Computed values

ZnAgGaTe3 (No. 8) by rSCAN (remark: doubtful: it includes the strain energy of another functional's geometry) → formation energy -0.4 eV/atom
Zr2CuAs4 (P-4m2) by HISS (remark: without LO-TO splitting) → highest zone-center phonon 236 cm-1
ordered AuMg0.5Zn0.5 (No. 123), in the Au2AgZn lattice by DFT-PBEsol → density of states within about 0.2 eV of the Fermi level 0.250 states/eV per atom
TiNbRu3Ag (No. 38) by DFT-HSE06 → computed band gap 0.0 eV
Nb3CuAu2Zn6 (No. 65), -2.4% strain applied along the [010] axis by CHGNet 0.3.0 (machine-learned potential) → volume 16 Å³/atom
Hf2TiSe4Te2 (No. 12) by rVV10 → lowest optical phonon at the zone centre (negative if imaginary) 47.44 cm⁻¹
VRhSb (F-43m) by DFT-r2SCAN (remark: without LO-TO splitting) → highest zone-center phonon 214 cm-1
beta-cobalt aluminide, under biaxial strain of +3% in the (111) plane by DFT-PBEsol → density of states within about 0.2 eV of the Fermi level 0.544 states/eV per atom, mean Fermi velocity 2.878 10⁵ m/s, energy relative to the unstrained cell 26.58 meV/atom, mean in-plane stress, positive in tension 11.90 GPa
Fe2Ni3 (I4/mmm) by AM05 → magnetic moment 1.4 μB/atom [lab value: Fe0.4Ni0.6 (alloy, Fm-3m): saturation moment per atom = 1.45 μB]
CoGe2 (Pnnm), on the lattice of IrGe2 by DFT-PBEsol → lowest optical phonon at the zone centre (negative if imaginary) 33.24 cm⁻¹
Nb3Mo2Ru (No. 123) by PET-OMAD-S (machine-learned potential) → elastic constant C44 53.29 GPa, Poisson's ratio (Hill average) 0.353, longitudinal speed of sound in a polycrystal 5.588 km/s, transverse speed of sound in a polycrystal 2.667 km/s, elastic Debye temperature 354.2 K
Cs3TaO2S2 (Imm2), at 1.5 GPa by DFT-r2SCAN → longest distance from O to its first shell of neighbours 1.804 Å, change in volume -11.68 %
cobalt phosphoselenide (No. 198) by r2SCAN+rVV10 → formation energy -0.5 eV/atom
infinite-layer SrCuO2, +2.25% shear, axes [110] and [001] by vdW-DF-cx (remark: without LO-TO splitting) → highest zone-center phonon 515 cm-1 [lab value: unstrained SrCuO2 (Cmcm): highest zone-centre phonon = 580 cm⁻¹ (single crystal, polarized far-infrared reflectivity fit)]
magnesium gallate (No. 63), in the MgAl2O4 lattice by DFT-PBEsol → static dielectric constant 19 [lab value: unstrained MgGa2O4 (spinel, Fd-3m): static permittivity = 11.7]
ZrHfZn (No. 107), in the ZrTiZn lattice by DFT-r2SCAN → density of states within about 0.2 eV of the Fermi level 0.776 states/eV per atom, mean Fermi velocity 3.820 10⁵ m/s
In3PtSn8 (No. 221) by DFT-r2SCAN (remark: without LO-TO splitting) → highest zone-center phonon 137 cm-1
MgLuNi2P2 (No. 164), in the MgLaNi2P2 lattice by PBEsol+DMFT → largest lasting moment of a d shell in the paramagnet 0.078 μB, largest instantaneous moment of a d shell 0.951 μB, mass enhancement of the quasiparticles 1.276
Ti2TaIr (No. 131) by HSEsol → density of states within about 0.2 eV of the Fermi level 0.734 states/eV per atom
BiSeI (C2/m) by r2SCAN+D3(BJ) → electron effective mass 0.23 m_e
ScZr2N (No. 65) by DFT (LDA) → density of states within about 0.2 eV of the Fermi level 0.688 states/eV per atom, mean Fermi velocity 3.908 10⁵ m/s
gray tin (tin), at 2 GPa by DFT (LDA) → volume 32 Å³/atom [lab value: Sn (Fd-3m) at ambient pressure: volume = 34.19 Å³/atom (diffraction)]
CaTiO3 (R-3) by DFT (LDA) (remark: doubtful: it includes the strain energy of another functional's geometry) → formation energy -3.5 eV/atom [lab value: CaTiO3 (Pnma): formation enthalpy = -1660.6 kJ/mol (298 K)]
Ca2N2H (No. 15) by HISS → volume 15 Å³/atom
AgAuAlAsS4 (No. 1) by DFT (LDA) (remark: doubtful: it includes the strain energy of another functional's geometry) → formation energy -0.4 eV/atom
CsHg4P2As (P4/mmm) by SG4 → volume 26 Å³/atom
BAl2N3 (No. 9), under biaxial strain of +1% in the (100) plane by PBE0-1/3 → computed smallest direct gap 5.974 eV
V2Nb2CN (P3m1) by DFT-PBEsol → volume 12 Å³/atom
Na2Pd3 (No. 71) by MACE-MPA-0 (machine-learned potential) → formation energy 0.0 eV/atom
InGa2P3 (No. 44) by DFT-PBEsol → volume 22 Å³/atom
Ca2AgGa (No. 123) by PET-OMat-S (machine-learned potential) → elastic constant C44 25.48 GPa, Poisson's ratio (Hill average) 0.290, longitudinal speed of sound in a polycrystal 3.895 km/s, transverse speed of sound in a polycrystal 2.120 km/s, elastic Debye temperature 239.6 K
Ca4AsSeSCl (I-4m2), +1% uniaxial strain along [100] by PET-MAD-S 1.6 (machine-learned potential) → energy relative to the unstrained cell 0.842 meV/atom, uniaxial stress, positive in tension 1.024 GPa